Calculations on the (11-20) surface of ScGaO3 [R3c] (5.2 Å film) with PBE yield a VBM depth below vacuum of 6.52 eV.
Calculations on Sn$_3$Ge$_3$N$_8$ [R-3m, No. 166] with PBEsol yield a lattice parameter along the a axis of 6.120 Å and a c of 14.96 Å.
With LDA, we obtain for the (001) facet of ZrTi$_2$N$_3$ [Immm, No. 71] (slab thickness = 18.4 Å) an electronic density of states near the Fermi level (within about 0.2 eV) of 0.431 states/eV per atom.
In the lab, Ga0.25Al0.75As (alloy, F-43m) shows a band gap of 2.0 eV (300 K, indirect, Schottky barrier photoresponse). With PBEsol, we obtain for GaAl$_3$As$_4$ [Amm2, No. 38] a calculated largest gap near E$_F$ of 1.073 eV and a calculated E$_{gap}$ (HOMO-LUMO) of 1.073 eV.
Calculations on a neutral F vacancy (next to 3 Li and 3 Na) in Na2LiF3 [P-3m1] (24-atom cell) with PBE yield an average displacement of first-nearest-neighbor atoms away from the defect site of 0.086 Å and a maximum host-atom displacement Δr$_{max}$ of 0.154 Å.
With PBEsol, we obtain for a substitutional O impurity at the N site (next to 1 Al, 1 In and 4 Sc) in AlSc$_2$InN$_4$ [I4/mmm, No. 139] (1-in-16 replacement) a lattice parameter along the a axis of 4.421 Å, a c of 8.897 Å, an average nearest-neighbor distance at the 6-coordinate dopant site of 2.273 Å and a relative change in mean atomic volume of 0.008 %.
Calculations on Bi substituting for Se (site 3 of 5) in a sheet of Sn3SSe5 (1 in 15) with r2SCAN (remark: doubtful) yield a net μ$_{spin}$ per cell of 1 μB.
With vdW-DF-cx, we obtain for a 2D sheet of HgI2-type ZnCl$_2$ (5-layer-thick film) a cleavage energy E$_{cl}$ of 0.26 J/m^2.
Calculations on a neutral Mn-site vacancy in MnFe$_3$ [P4/mmm, No. 123] (32 atoms per supercell) with PBEsol yield an average displacement of first-nearest-neighbor atoms away from the defect site of -0.055 Å and a maximum host-atom displacement Δr$_{max}$ of 0.056 Å.
Calculations on the (001) facet of MnFeO$_2$ [I4$_1$/amd, No. 141] (slab thickness = 8.9 Å) with LDA yield an electronic density of states near the Fermi level (within about 0.2 eV) of 0.737 states/eV per atom, a spin polarization around the Fermi energy of -37.64 % and a largest single-site spin moment (m$_{max}$) of 4.113 μB.
With PBE, we obtain for the (11-20) surface of BePdF6 [R-3] (7.2 Å film) an electron affinity (EA) of 9.25 eV.
Calculations on CdMgZn2Se2Te2 [Cmm2] with PBEsol (remark: doubtful: it includes the strain energy of another functional's geometry) yield a formation energy of -0.60 eV atom⁻¹.
Calculations on a substitutional Ga impurity at the Sn site (4-fold site) in SnSi$_2$CGe$_2$ [P3m1, No. 156] (1-in-6 replacement) with PBE (remark: doubtful) yield a c of 19.20 Å and a mean dopant–nearest-neighbour distance of 2.017 Å.
With PBEsol, we obtain for Mg$_3$Pt$_2$Al [Fd-3m, No. 227] an electronic density of states near the Fermi level (within about 0.4 eV) of 0.372 states/eV per atom.
With PBE+D3, we obtain for a 2D sheet of CuInP$_2$Se$_6$ [P-31c, No. 163] (1 layer thick) (remark: doubtful: it includes the strain energy of another functional's geometry) a formation energy of -0.15 eV atom⁻¹.
With PBE, we obtain for Mg$_3$Cd$_3$Se$_4$S$_2$ [Cm, No. 8] a density ρ of 4.048 g/cm³, a mean NN distance of 2.542 Å, a lattice parameter along the a axis of 7.366 Å, a b-axis length of 12.77 Å, a c of 6.895 Å and a conventional unit-cell parameter β of 90.02 °.
Experimentally, Ni3Fe (Pm-3m) has a volume of 11.14 Å³/atom (diffraction). Calculations on awaruite (Ni$_3$Fe) with MEAM (force field) yield a volume of 11.2 Å3/atom.
In experiments on the (110) surface of ZnTe (F-43m), the surface energy is 0.56 J/m² ((110) face, fracture energy, fracture experiments). Calculations on the (110) surface of ZnTe [F-43m] (8.7 Å film) with bond-order (force field) yield a surface energy σ of 0.74 J/m^2.
Calculations on the (110) facet of BSb [F-43m, No. 216] (slab thickness = 5.6 Å) with RPBE (remark: doubtful: it includes the strain energy of another functional's geometry) yield a surface energy σ of 1.05 J/m^2.
Calculations on the (11-20) surface of NiPt [P-6m2] (5.4 Å film) with PBE yield an E$_{vac}$ − E$_F$ of 5.04 eV.
Calculations on the (110) facet of Hf$_2$MnCo [P4/mmm, No. 123] (slab thickness = 4.4 Å) with PBE (remark: doubtful: it includes the strain energy of another functional's geometry) yield a surface energy σ of 2.05 J/m^2.
With PBE+D3(BJ), we obtain for LaZrBr$_2$ [R3m, No. 160] an electronic density of states near the Fermi level (within about 0.2 eV) of 1.123 states/eV per atom and a Fermi velocity averaged over the Fermi surface of 1.004 10⁵ m/s.
Calculations on the (10-10) surface of Al6As5P [P31m] (12.0 Å film) with AM05 yield a VBM depth below vacuum of 5.37 eV.
With PBE, we obtain for a neutral Hg-site vacancy in MgHg$_2$ [I4/mmm, No. 139] (27 atoms per supercell) an average displacement of first-nearest-neighbor atoms away from the defect site of -0.090 Å and a maximum host-atom displacement Δr$_{max}$ of 0.590 Å.
In experiments on Ni (Fm-3m), the volume is 10.94 Å³/atom (293 K, diffraction). With PBE, we obtain for fcc Ni a volume of 10.9 Å3/atom.
With RPBE, we obtain for ZrTiN2 [R-3m] an electronic density of states near the Fermi level (within about 0.4 eV) of 0.412 states/eV per atom.
Calculations on the (001) facet of Zr$_2$GeSi$_3$ [C2/m, No. 12] (slab thickness = 7.4 Å) with PET-OMat-S (machine-learned potential) yield a surface energy σ of 1.37 J/m^2.
Calculations on the (11-20) facet of Ge$_2$SiC [P3m1, No. 156] (slab thickness = 5.3 Å) with LDA (remark: doubtful: it includes the strain energy of another functional's geometry) yield a surface energy σ of 0.86 J/m^2.
With PBE+D3(BJ), we obtain for a neutral Mg vacancy in MgSiO3 [R3c] (40-atom cell) a net μ$_{spin}$ per cell of 2 μB and a largest single-site spin moment (m$_{max}$) of 0.218 μB.
With MACE-MPA-0 (machine-learned potential), we obtain for In$_4$GaSb$_5$ [Imm2, No. 44] a Hill-averaged shear modulus G$_H$ of 18.90 GPa, a modulus of elasticity (Hill average) of 49.34 GPa, a Poisson's ratio (Hill) of 0.305, an empirical Vickers hardness estimate of 2.854 GPa, a longitudinal wave velocity of the polycrystalline aggregate of 3.523 km s⁻¹ and a S-wave velocity of the polycrystalline material of 1.865 km s⁻¹.
When AlSb (zincblende, F-43m) is measured, the electron affinity is 3.6 eV (300 K). With HSE06@PBE, we obtain for the (11-20) facet of wurtzite AlSb [P6$_3$mc, No. 186] (slab thickness = 4.4 Å) an electron affinity (EA) of 3.52 eV.
Calculations on W$_7$Mo [C2/m, No. 12] with r2SCAN yield an electronic density of states near the Fermi level (within about 0.4 eV) of 0.449 states/eV per atom.